Calculated properties

| compound | space group | system | method | remark | result | measured |
|---|---|---|---|---|---|---|
| M-type GdTaO4 | C2/c | Ru substituting for Ta, 1 in 4 | CAM-B3LYP | - | theoretical highest occupied to lowest unoccupied eigenvalue gap 5.606 eV; net magnetic moment of the simulation cell (spin only) 31 Bohr magnetons; maximum local spin moment 6.945 Bohr magnetons | - |
| MnP-type NiSi | - | - | PET-OMat-S (machine-learned potential) | - | mean atomic volume 12.1 Å³/atom | volume 12.09 Å³/atom (diffraction) |
| rhombohedral Ga3In4P7 | R3m, no. 160 | P-site As (AsP) (site 7 of 7), 1 of 21 replaced | PET-OMat-S (machine-learned potential) | - | substitutional energy 0.14 eV | - |
| GaAuZr | - | (110)-oriented slab, ~13 Å thick | DFT (PBEsol) | - | theoretical energy band gap 0.00 eV | - |
| hexagonal Zn2CdS2Se(10-10) surface | P63mc, no. 186 | 3.4-Å-thick slab | r2SCAN+SOC | doubtful: it includes the strain energy of another functional's geometry | surface energy γ 0.32 J/m^2 | - |
| monoclinic Ni5Pt2 | C2/m, no. 12 | - | DFT (PBEsol) | - | total magnetic moment per atom 0.58 μB/atom | - |
| trigonal TaHfSSe3 | P3m1, no. 156 | S-site Br (BrS), 1 of 4 replaced | r2SCAN+D3(BJ) | - | substitutional energy -0.36 eV | - |
| orthorhombic HgCu2GeSe2Te2(110) surface | Fmm2, no. 42 | 11.9-Å-thick slab | DFT (PBEsol) | - | theoretical energy band gap 0.00 eV | - |
| tetragonal Cu4MgCa2(101) surface | I4/mcm, no. 140 | 9.0-Å-thick slab | PET-OMAD-S (machine-learned potential) | - | surface energy γ 0.91 J/m^2 | - |
| MAX-phase GaTi2N | - | Ti-site In (InTi), 1 of 16 replaced | PET-MAD-S 1.6 (machine-learned potential) | - | substitutional energy 3.76 eV | - |
| monoclinic Zr2Hf3InN4 | Cm, no. 8 | - | BEEF-vdW | - | mean atomic volume 14.6 Å³/atom | - |
| rhombohedral ZnNiIrSr(11-20) surface | R3m, no. 160 | 8.4-Å-thick slab | HSEsol | - | work function Φ 3.72 eV | - |
| In2Ga2STe5 | Cm | (010) surface, 4.2 Å film | HISS | - | theoretical energy band gap 2.28 eV | - |
| Pd6SiSb2 | P31m | Pb substituting for Sb, 1 in 12 | SevenNet-0 (machine-learned potential) | - | substitutional energy 0.49 eV | - |
| monoclinic CrWNbN3 | Cm, no. 8 | - | PBEsol+DMFT | - | largest persistent d-electron local moment in the paramagnet 3.342 Bohr magnetons; largest instantaneous d-shell magnetic moment 3.542 Bohr magnetons | - |
| cubic SiN2 | Pa-3, no. 205 | Si-site Mo (MoSi), 1 of 16 replaced | r2SCAN+rVV10 | - | net magnetic moment of the simulation cell (spin only) 2 Bohr magnetons; maximum local spin moment 1.262 Bohr magnetons | - |
| HgP2 | Cm | As substituting for P (site 2 of 2), 1 in 24 | rVV10 | - | substitutional energy 0.08 eV | - |
| tetragonal NiCoMo2 | I4/mmm, no. 139 | - | SevenNet-0 (machine-learned potential) | - | lowest Γ-point phonon frequency excluding acoustic modes (imaginary reported as negative) 80.38 1/cm | - |
| tetragonal Sr3SiO5 | P4/ncc, no. 130 | O-site H (HO) (5-fold site), 1 of 20 replaced | DD-PBE0 | - | theoretical widest gap in the density of states around EF 4.488 eV; theoretical highest occupied to lowest unoccupied eigenvalue gap 1.681 eV; net magnetic moment of the simulation cell (spin only) 1 Bohr magnetons; maximum local spin moment 0.072 Bohr magnetons | - |
| Y3NiGa3Sn2 | P31m | - | HSE06 hybrid DFT | - | D(E) averaged from about 0.4 eV below to about 0.4 eV above EF 0.387 states/eV per atom | - |
| 2H-MoTe2 | - | Mo-site Y (YMo), 1 of 8 replaced | PET-OMat-S (machine-learned potential) | doubtful: it includes the strain energy of another functional's geometry | substitutional energy -0.38 eV | - |
| monoclinic CuK2Cs3Sb2 | C2/m, no. 12 | - | HSE06 hybrid DFT | - | theoretical energy band gap 1.64 eV | - |
| double perovskite Ca2FeOsO6 | P21/c | (010) surface, 5.5 Å film | HSE06 hybrid DFT | doubtful | maximum local spin moment 3.987 Bohr magnetons | - |
| Y2PtNiC | P4/mmm | neutral Ni vacancy, 30-atom cell, from the pure elements | HSE06 hybrid DFT | doubtful: it includes the strain energy of another functional's geometry | formation enthalpy 3.23 eV | - |